BaAuPb₃ (I4mm) / PET-OMat-S (machine-learned potential) (remark: doubtful: it relaxed to a cell whose proportions differ from the given one's by over 8%) / volume: 33.2 Å³ per atom
In₃AlNP₃ (Cm) / GFN1-xTB (tight binding) / volume: 22.4 Å³ per atom
BaMnGa₂Ge (P4/mmm) / N12 / volume: 20.0 Å³ per atom
Y₃AgZn₂ (P4/mmm) / HISS / volume: 23.5 Å³ per atom
Mg₅ZnO₆ (P4̄m2) / r2SCAN+D3(BJ) / volume: 14.3 Å³ per atom
PtSiS (Pca2₁), external pressure of 10 GPa / DFT-r2SCAN / volume: 15.5 Å³ per atom
Hf2AlSiGe (Cm) / DFT-PBEsol / volume: 16.9 Å³ per atom
ScInZr₂C₄ (Cmmm) / optB88-vdW / volume: 13.3 Å³ per atom
Mg₃HfZr₂Ir₃Al₃ (Imm2) / DFT-PBEsol / volume: 16.3 Å³ per atom
rocksalt SnSe (Fm3̄m) / PET-OMAD-S (machine-learned potential) / volume: 26.3 Å³ per atom [measured: volume 27.27 Å³/atom (diffraction)]
β1-Cu3Al (Fm-3m), +1.5% uniaxial strain along [111] / AM05 / volume: 12.1 Å³ per atom
Ti₂PtAu (P4/mmm) / optB86b-vdW / volume: 15.8 Å³ per atom
rhombohedral Sb (R3̄m), +3% biaxial strain parallel to (101̄0) / DFT-HSE06 / volume: 32.4 Å³ per atom [measured: unstrained Sb (R-3m): volume 29.99 Å³/atom (78 K, diffraction)]
SiSSe (Ima2), external pressure of 8 GPa / r2SCAN+D3(BJ) / volume: 20.3 Å³ per atom
CaMgTl₂BrCl₅ (P1) / DFT-r2SCAN (remark: doubtful: the cells may differ in a second way, such as a distortion that only some of them made, so their differences needn't come from the stated change) / volume: 27.5 Å³ per atom
Ca4TeSe3 (R-3m) / r2SCAN+D3(BJ)-ATM+SOC / volume: 27.2 Å³ per atom
SrTiF₆ (Fm3̄m) / WC / volume: 19.6 Å³ per atom
BeHgMg₂Te₄ (R3m) / DFT-PBEsol / volume: 30.7 Å³ per atom
Ga5As4Sb (R3m), at 1.5 GPa / DFT-r2SCAN / volume: 23.4 Å³ per atom
Li₃PSe₄ (I4̄2m) / PBE0 / volume: 22.9 Å³ per atom
full-Heusler TaFe₂Al (Fm3̄m), +0.8% biaxial strain parallel to (110) / DFT-PBEsol / volume: 12.6 Å³ per atom
Hf₄PbSiAs₆ (I4̄2m) / rev-vdW-DF2 / volume: 20.0 Å³ per atom
Ga₃BN₂P₂ (Pm) / PET-OMat-S (machine-learned potential) / volume: 13.9 Å³ per atom
InGa₅AlSb₇ (R3m) / DFT-PBEsol / volume: 29.5 Å³ per atom
Au₈Al (I4/mmm) / DFT-PBEsol / volume: 16.8 Å³ per atom
Ga₄CN₂O (I4̄2m) / DFT-PBEsol / volume: 11.8 Å³ per atom
stannite Cu₂CdSiTe₄ (I4̄2m), +2% biaxial strain parallel to (110) / DFT-PBEsol / volume: 27.9 Å³ per atom
BiAuTe₂ (R3̄m) / BLYP / volume: 44.3 Å³ per atom
SrSnN₂ (I4̄2d) / PBEsol+D3(BJ) / volume: 16.3 Å³ per atom
AuZn₂ (C2/m) / DFT-PBEsol / volume: 15.0 Å³ per atom
rhombohedral WS₂ / r2SCAN+rVV10 / volume: 18.1 Å³ per atom [measured: volume 17.74 Å³/atom (diffraction)]
PbCd3Se4 (I-42m) / DFT-PBEsol / volume: 30.6 Å³ per atom